Computed values

orthorhombic Cu2CdSnTe4 in Fmm2, No. 42
functional: r2SCAN meta-GGA
volume: 30.3 Å³/atom

hexagonal HfNi6Ge6 in P6/mmm, No. 191
functional: GGA-PBEsol
volume: 13.1 Å³/atom

trigonal Sc2CuGa3 in P3m1, No. 156
functional: r2SCAN meta-GGA
volume: 17.2 Å³/atom

tetragonal Ag6SnSb in P4/mmm, No. 123
functional: r2SCAN meta-GGA
volume: 19.1 Å³/atom

monoclinic MgYPd4SnPb in C2/m, No. 12
functional: r2SCAN meta-GGA
volume: 18.6 Å³/atom

L12 TaRh3
functional: GGA-PBEsol
volume: 14.2 Å³/atom
experiment: volume = 14.38 Å³/atom (diffraction)

monoclinic Sr2Ca2SiGe3N4 in Pm, No. 6
functional: GGA-PBEsol
volume: 16.5 Å³/atom

orthorhombic RuBi2 in Pnnm, No. 58
functional: r2SCAN+rVV10+SOC
volume: 23.8 Å³/atom

orthorhombic red copper oxide in Cmcm, No. 63
functional: MACE-MPA-0 (machine-learned potential)
volume: 13.8 Å³/atom
experiment: Cu2O (Pn-3m): volume = 12.96 Å³/atom (diffraction)

La2Y2BiSb in Imma
functional: r2SCAN meta-GGA
volume: 32.1 Å³/atom

Hf2RePt in Cmmm
functional: BEEF-vdW
volume: 18.0 Å³/atom

tetragonal Pb4MgSe4S in I4, No. 79
functional: GGA-PBEsol
volume: 26.6 Å³/atom

monoclinic CuBi2S4 in C2/m, No. 12
functional: MACE-MPA-0 (machine-learned potential)
volume: 23.2 Å³/atom

monoclinic CdIn4Sb4Se in Cm, No. 8
functional: GGA-PBEsol
volume: 33.5 Å³/atom

Hf2ZrNi4Si4 in Immm
functional: r2SCAN meta-GGA
volume: 13.9 Å³/atom

tetragonal La2Ni2Pd4B in I4/mmm, No. 139
functional: MACE-MPA-0 (machine-learned potential)
volume: 16.9 Å³/atom

InGa3PSb3 in P1
functional: PET-OMAD-S (machine-learned potential)
volume: 27.6 Å³/atom

Ba4SnPbBi5 in Pm
functional: GGA-PBEsol
volume: 36.9 Å³/atom

tetragonal Pb3SeTe2 in P4/nmm, No. 129
functional: r2SCAN meta-GGA
volume: 33.2 Å³/atom

RhSnTe in P21/c
functional: GGA-PBEsol
volume: 22.0 Å³/atom

TaNbCoSi2 in Imm2
functional: mBEEF
volume: 13.6 Å³/atom

LaCoO3 in R-3c
functional: GGA-PBEsol
volume: 10.8 Å³/atom
experiment: LaCoO3 (Pm-3m): volume = 11.15 Å³/atom (diffraction)

monoclinic Hg2Zn3Te5 in Cm, No. 8
functional: HSE06 hybrid DFT
volume: 31.4 Å³/atom

orthorhombic copper silver sulfide in Pnma, No. 62
functional: GGA-PBEsol
volume: 17.0 Å³/atom
experiment: AgCuS (Pmc21): volume = 17.63 Å³/atom (120 K, diffraction)

orthorhombic CaMnRuP2 in F222, No. 22
functional: PET-OMat-S (machine-learned potential)
volume: 15.7 Å³/atom

tetragonal Y4ScAg5 in P4/mmm, No. 123
functional: PET-OMAD-S (machine-learned potential)
volume: 22.2 Å³/atom

tetragonal indium monophosphide in P42/mnm, No. 136
functional: GGA-PBEsol
volume: 26.8 Å³/atom
experiment: InP (F-43m): volume = 25.03 Å³/atom (diffraction)

Ce4B3C5 in Pmm2
functional: r2SCAN meta-GGA
volume: 13.3 Å³/atom

tetragonal Sr2NiO4 in I4/mmm, No. 139
functional: GGA-PBEsol
volume: 12.6 Å³/atom

orthorhombic RePt3Fe4 in Fmm2, No. 42
functional: GGA-PBEsol
remark: not the ground state; doubtful
volume: 12.9 Å³/atom

hexagonal Ti7Ni3 in P63mc, No. 186
functional: r2SCAN+rVV10
volume: 15.0 Å³/atom

hexagonal platinum disulphide in P63mc, No. 186
functional: rev-vdW-DF2
volume: 19.2 Å³/atom
experiment: PtS2 (P-3m1): volume = 18.26 Å³/atom (diffraction)